DFT results

Formula, Symmetry, System, observed, Theory, Average volume per atom [Å3/atom]
α-bismuth iron oxide, -, -, "volume 12.47 Å³/atom (295 K, diffraction)", r2SCAN+U, 13
WCoSi, Imma, -, -, DFT (r2SCAN), 12
Mn3Ta6O11, P-3m1, -, -, r2SCAN+U, 12
Bi2HgTe4, P-3m1, -, -, r2SCAN+rVV10, 34
caesium lead iodide, P2_1/m, -, "CsPbI3 (Pnma): volume 44.51 Å³/atom (295 K, diffraction)", r2SCAN+rVV10, 48
Fe2SbO6, C2/m, -, -, DFT (r2SCAN), 11
CsTiO2, I-42d, -, -, r2SCAN+U, 19
YCuGe, P6_3/mmc, -, -, DFT (r2SCAN), 19
NaLaVO4, P4/nmm, -, -, r2SCAN+U, 14
YMnPt, Imma, -, -, DFT (r2SCAN), 19
Na2RuNbO6, R-3, -, -, DFT (r2SCAN), 12
Mg2SnSe4, I-4, -, -, HSEsol, 27
K3P7, R3c, -, -, hybrid DFT (HSE06), 30
MnPdF4, Cmmm, -, -, r2SCAN+U, 14
TlCuMnS2, P4/nmm, -, -, DFT (r2SCAN), 22
Ti2RuOs3Ge2, Pn-3m, -, -, DFT (r2SCAN), 14
Re2Ni3Ge, P-3m1, -, -, DFT (r2SCAN), 13
L11 silver antimony ditelluride, -, -, "AgSbTe2 (P4/mmm): volume 27.91 Å³/atom (293 K, diffraction)", hybrid DFT (HSE06), 28
Ca4Ni3C5, C2/m, treated as non-magnetic, -, DFT (r2SCAN), 16
CsBa3SnCl3, Pm-3m, -, -, HSEsol, 38
NiAs-type PtSn, -, -, volume 19.81 Å³/atom (diffraction), DFT-PBE, 21
MnThO, P4/nmm, -, -, r2SCAN+rVV10, 20
Li6Co3I14, P-1, -, -, r2SCAN+rVV10, 29
TlBa2NbO6, P4mm, -, -, hybrid DFT (HSE06), 15